First-principles data

We ran GGA-PBEsol on BeHgZnS3(1 0 0) in Imm2, no. 44 (5.6 Å film) and found that its calculated band gap is 1.4 eV.
We ran GGA-PBEsol on Ag3In(1 0 0) in Pmmn, no. 59 (9.4 Å film) and found that its density of states within about 0.2 eV of the Fermi level is 0.368 states/eV per atom.
We ran GGA-PBEsol on neutral interstitial Ga in AgGa7 in Fm-3m, no. 225 (32-atom cell, Ag-rich) (remark: doubtful: the cell, or its vacuum, may be too small for this result) and found that its formation energy is 0.8 eV.
We ran v2-sregTM on the (11-20) surface of TiV3C2P2 in P3m1 (4.6 Å film) and found that its density of states within about 0.2 eV of the Fermi level is 0.665 states/eV per atom.
We ran Stillinger-Weber (force field) on Zn4Hg4SeSTe6 in Cm, no. 8 and found that its transverse speed of sound in a polycrystal is 1.608 km/s and its elastic Debye temperature is 174.7 K.
We ran HSE on Sn substituting for Ge (site 3 of 3) in BaGe2 in Pnma (1 in 32) and found that its calculated widest gap near the Fermi level is 0.954 eV and its calculated gap between filled and empty levels is 0.954 eV. In the lab, undoped BaGe2 (orthorhombic, Pnma) shows a band gap of 1.0 eV.
We ran rVV10 on a neutral S vacancy (site 1 of 3) in Sb2SSeTe in P1, no. 1 (30-atom cell, from the pure elements) (remark: doubtful: it relaxed to a cell whose proportions differ from the given one's by over 8%) and found that its formation energy is 1.6 eV.
We ran GGA-PBEsol on Mg incorporated on the Cd sublattice in Ag2CdSiS4 in Pmn21, no. 31 (1 in 4) and found that its calculated widest gap near the Fermi level is 1.154 eV and its calculated gap between filled and empty levels is 1.154 eV. When undoped Ag2CdSiS4 (Pmn21) is measured, the band gap is 2.56 eV (powder, diffuse reflectance).
When AlIn4GaSe6 in Cm, no. 8 is calculated with DFT-LDA (remark: doubtful: it includes the strain energy of another functional's geometry), the energy of mixing from In5GaSe6 and Al5GaSe6 in the Cm structure is -0.911 meV/atom.
When Pb substituting for Mg in MgLa2GeO6 in R-3 (1 in 4) is calculated with HSE, the calculated widest gap near the Fermi level is 3.636 eV and the calculated gap between filled and empty levels is 3.636 eV.
When a sheet of Hf2TiS6 is calculated with GGA-PBEsol, the ionization potential is 6.1 eV.
We ran HSE on NbCoGe(0 0 1) in Pnma, no. 62 (10.6 Å film) and found that its density of states within about 0.2 eV of the Fermi level is 0.396 states/eV per atom.
We ran r²SCAN on Hf4Pt4Zn3Cd in P-1, no. 2 and found that its density is 14.35 g/cm³, its mean distance to the nearest neighbour is 2.679 Å, its lattice constant a is 4.966 Å, its lattice constant b is 6.912 Å, its lattice constant c is 6.915 Å and its mean distance from Zn to its 12 nearest neighbours is 2.897 Å.
When Pb incorporated on the Sn sublattice (site 2 of 3) in La4GaSn3 in Pmm2, no. 25 (1 in 12) is calculated with r²SCAN, the lattice constant a is 4.409 Å, the lattice constant b is 4.808 Å, the lattice constant c is 11.89 Å, the mean distance from the doped site to its 2 nearest neighbours is 2.929 Å and the change in volume per atom is 0.263 %.
We ran GGA-PBEsol on a neutral Ge-on-Ti antisite (14-fold site) in Ti5GeSi2 in Fmmm (32-atom cell) (remark: doubtful: it relaxed to a cell whose proportions differ from the given one's by over 8%) and found that its density of states within about 0.4 eV of the Fermi level is 0.914 states/eV per atom.
When MgTi2Ir2(1 0 1) in P4/mbm, no. 127 (10.9 Å film) is calculated with HSE, the density of states within about 0.2 eV of the Fermi level is 0.506 states/eV per atom.
When Mg2La3In4 in C2/m, no. 12 is calculated with GGA-PBEsol, the elastic Debye temperature is 254.5 K.
When N incorporated on the S sublattice in Cu3AsS4 in P-43m, no. 215 (1 in 16) is calculated with r²SCAN, the density of states within about 0.4 eV of the Fermi level is 0.412 states/eV per atom.
When Pb incorporated on the Sn sublattice in AgCu4Sn in F-43m, no. 216 (1 in 4) is calculated with MS-B86bl (remark: doubtful: it includes the strain energy of another functional's geometry), the substitution energy is 0.7 eV.
We ran r²SCAN on NdZnAsO in P4/nmm and found that its calculated band gap is 0.0 eV. Experimentally, it has an optical gap of 1.9 eV (roughly, at an unstated temperature, by optical measurement).
When the (100) surface of Ga2BAs2Sb in Imm2 (7.8 Å film) is calculated with DFT-LDA, the calculated smallest direct gap is 0.672 eV.
We ran HSE on HfNbTi2O8(0 1 0) in Cmmm, no. 65 (10.0 Å film) (remark: doubtful: it includes the strain energy of another functional's geometry) and found that its surface energy is 0.6 J/m2.
When NbNi2Al5 in I4/mmm is calculated with MACE-MPA-0 (machine-learned potential), the bulk modulus is 150 GPa.
We ran HSE on a (110)-cut slab of IrRhZnSn (about 9 Å thick) and found that its calculated band gap is 0.0 eV.